{"compound": "CrV2O6", "space_group": "P-1", "method": "r2SCAN+U", "gap slope with pressure [meV/GPa]": -2.6, "calculated gap slope with log volume [eV]": 0.21, "calculated least direct gap slope with log volume [eV]": -0.02, "log moment slope with log volume": 0.13, "hydrostatic bulk modulus [GPa]": 79.5}
{"compound": "Cs3Au3Ga", "space_group": "C2/m", "method": "DFT (r2SCAN)", "nearest neighbours (Au–Ga) [Å]": 2.58, "nearest neighbours (Au–Au) [Å]": 2.91, "nearest neighbours (Cs–Au) [Å]": 3.44}
{"compound": "RbNa2InF6", "space_group": "R3", "method": "DFT (r2SCAN)", "nearest neighbours (In–F) [Å]": 2.09, "nearest neighbours (Na–F) [Å]": 2.21, "nearest neighbours (Rb–F) [Å]": 2.67}
{"compound": "RbTlI2", "space_group": "R-3m", "method": "r2SCAN+rVV10", "electron mass (in the ab plane) [m_e]": 0.35, "electron mass (along c) [m_e]": 1.2}
{"compound": "K2In2B2P4O16(OH)2", "space_group": "P-1", "method": "DFT (r2SCAN)", "electrons per atom (filled shells, H 1s)": 0.3, "band centre from the valence band top (filled shells, H 1s) [eV]": -6.49, "electrons per atom (filled shells, B 2p)": 1.1, "band centre from the valence band top (filled shells, B 2p) [eV]": -6.40, "electrons per atom (filled shells, P 3p)": 1.1, "band centre from the valence band top (filled shells, P 3p) [eV]": -4.99}
{"compound": "EuSeO4", "space_group": "Cmcm", "system": "151Eu Mössbauer spectrum", "method": "DFT (r2SCAN)", "isomer shift against EuF3 (Eu) [mm/s]": -13.8, "quadrupole coupling (Eu) [mm/s]": -25.82, "field gradient Vzz (Eu) [×10²¹ V/m²]": -20.5, "field gradient's asymmetry (Eu)": 0.04}
{"compound": "Ba2Ga3Al6", "space_group": "P-62m", "method": "DFT (r2SCAN)", "nearest neighbours (Al–Al) [Å]": 2.61, "nearest neighbours (Ga–Al) [Å]": 2.62, "nearest neighbours (Ba–Ga) [Å]": 3.39}
{"compound": "GdAuAs2", "space_group": "Pnma", "method": "DFT (r2SCAN)", "sizes of spin moments (with spin-orbit coupling, Gd) [μB]": 7.01}
{"compound": "PtC10N2H8Cl2F2", "space_group": "P-1", "method": "r2SCAN+rVV10", "energy above hull [meV/atom]": 280, "cohesive energy [eV/atom]": 4.92, "density [g/cm³]": 2.68, "formation energy with spin-orbit coupling [eV/atom]": -0.278}
{"compound": "FeScO3", "space_group": "P63/mmc", "method": "hybrid DFT (HSE06)", "sizes of the largest moments within atomic spheres (Fe) [μB]": 3.86, "experiment": "FeScO3 (R3c): ordered moment = 3.71 μB (for Fe, 5 K, neutron powder diffraction)"}
{"compound": "FrAg3S2", "space_group": "P-3m1", "method": "hybrid DFT (HSE06)", "calculated band gap [eV]": 2.91}
{"compound": "Sr3PtAl3Ge2", "space_group": "P-62m", "method": "DFT (r2SCAN)", "wavelength (dip in reflectance) [nm]": 420, "reflectance (dip in reflectance) [%]": 43}